Simulation summary

Formula & Space group & Case & Functional & Result & experiment \\
\hline
In$_3$GaP$_3$As & Cm & lattice fixed to that of In$_3$GaP$_3$Sb & HSE06 & computed smallest direct gap 0.792 eV; median energy of the optical transitions 4.375 eV & - \\
β-vanadium(V) oxide & P2$_1$/m & (001) biaxial strain, ε$_∥$ = +2%, ε$_⊥$ = 0 & rSCAN & computed smallest direct gap 1.959 eV & unstrained V2O5 (Pmmn): smallest direct gap = 2.3 eV (powder, diffuse reflectance) \\